First-principles data

compound  space group  system  theory  remark  calculated band gap [eV]  experiment
GeSi7C2  R3m  at 6 GPa  HSE12s  -  0.00  -
Sc$_{2}$FeRuIn$_{2}$  Amm2, No. 38  uniaxial [100] strain of +1.2%  HSE06  doubtful: the k-points may have missed a band edge, or a crossing of bands  0.73  -
In4Ga3P7  R3m  on the lattice of In4Ga3As7  PBEsol  doubtful: the gap is so narrow that the bands may be crossed or inverted  0.09  -
LaY$_{2}$LuO$_{6}$  P3m1, No. 156  -  DSH+SOC  -  6.72  -
PtAg$_{3}$  Pm$\bar{3}$m, No. 221  ε = +3% along [111], all other strain components zero  AM05  -  0.00  -
Cd$_{2}$InPN$_{4}$  Pmn2$_{1}$, No. 31  cell parameters taken from Mg$_{2}$InPN$_{4}$  DD-RSH-CAM  -  2.57  -
LuLi$_{2}$GaS$_{4}$  I$\bar{4}$, No. 82  -  HSE06  -  4.22  -
TiSnTe$_{4}$  P3m1, No. 156  -  HSE12+SOC  -  0.00  -
SiH$_{3}$Br  Cmc2$_{1}$, No. 36  at 4 GPa  PBE0  -  6.14  -
chalcopyrite ZnSiAs$_{2}$  -  -  HSE06  -  1.77  band gap 1.7 eV
VMoC$_{2}$  R3m, No. 160  -  r2SCAN  -  0.00  -
half-Heusler TiPtSn  F$\bar{4}$3m, No. 216  -  LAK  -  1.06  -